Calculated properties

B2SO6 (No. 122)
functional: r2SCAN+rVV10
volume: 10 Å³/atom

CsPd2Bi4 (No. 123)
functional: r2SCAN+rVV10
volume: 32 Å³/atom

LaNi5Sb3 (P4/mmm)
functional: DFT-r2SCAN
volume: 17 Å³/atom

ThIrSi (No. 187)
functional: DFT-r2SCAN
volume: 21 Å³/atom

RbNbMoO6 (No. 5), no spin
functional: DFT-r2SCAN
volume: 16 Å³/atom

Sc3Cd3CN (No. 156)
functional: DFT-PBEsol
volume: 17 Å³/atom

RbAlS2 (No. 15)
functional: DFT-HSE06
volume: 29 Å³/atom

InZrS2 (No. 187)
functional: DFT-r2SCAN
volume: 24 Å³/atom

sinoite (Si2ON2)
functional: r2SCAN+D4
volume: 12 Å³/atom
experiment: volume 11.70 Å³/atom (diffraction)

LiCu9Zn7Al2 (R3m)
functional: DFT-PBEsol
volume: 12 Å³/atom

SrCuI3 (I-4m2)
functional: DFT-HSE06
volume: 40 Å³/atom

CaTi3N4 (R-3m)
functional: DFT-r2SCAN
volume: 10 Å³/atom